Computed values

DFT (r2SCAN) run on rhombohedral ScHfCN (#160) finished: average volume per atom = 12.1 Å^3/atom
r2SCAN+rVV10 run on AgC2O2 (P21/c) finished: average volume per atom = 11.8 Å^3/atom
DFT (r2SCAN) run on cubic Zn4TeS3 (#215) finished: average volume per atom = 21.7 Å^3/atom
r2SCAN+U run on Fe2BP3O12 (P63/m) finished: average volume per atom = 11.6 Å^3/atom [lab value: volume 11.52 Å³/atom (293 K, diffraction)]
r2SCAN+rVV10 run on hexagonal RbYTe2 (#194) finished: average volume per atom = 36.9 Å^3/atom
DFT (r2SCAN) run on Rh4SnSb (Cmcm) finished: average volume per atom = 15.9 Å^3/atom
DFT (r2SCAN) run on MgPdAl (Amm2) finished: average volume per atom = 16.9 Å^3/atom
DFT (r2SCAN) run on V6Cr3Mn (P21/m) finished: average volume per atom = 12.7 Å^3/atom
rev-vdW-DF2 run on 2H-niobium disulfide finished: average volume per atom = 19.5 Å^3/atom
hybrid DFT (HSE06) run on orthorhombic SrAu2SnSe4 (#23) finished: average volume per atom = 29.6 Å^3/atom
DFT-PBEsol run on monoclinic Rb16K7CuRh8Cl48 (#8) finished: average volume per atom = 31.4 Å^3/atom
DFT (r2SCAN) run on Hf2GeC (P63/mmc) finished: average volume per atom = 15.8 Å^3/atom